Calculated properties

B₂PSb [R3m], -1.5% uniaxial strain along [0001] by PBE+D3 => V/N 14.6 A^3/atom
sinoite (Si₂N₂O), at 8 GPa by DFT-PBEsol => V/N 11.1 A^3/atom; vs expt.: Si2N2O (Cmc21) at ambient pressure: volume 11.81 Å³/atom (diffraction)
Si₂N [P4₂/mnm] by PET-OMat-S (machine-learned potential) => V/N 20.9 A^3/atom
Ti₂AlC MAX phase by DFT-PBEsol => V/N 13.6 A^3/atom
GaAs by PET-OMAD-S (machine-learned potential) => V/N 22.7 A^3/atom; vs expt.: volume 22.59 Å³/atom (diffraction)
SrSi [Cmcm] by PET-OMAD-S (machine-learned potential) => V/N 26.7 A^3/atom; vs expt.: volume 27.64 Å³/atom (diffraction)
Ta [Im-3m] by DFT-PBEsol => V/N 17.7 A^3/atom; vs expt.: volume 18.01 Å³/atom (diffraction)
AgPb3 [Pm-3m] by DFT-PBE => V/N 28.3 A^3/atom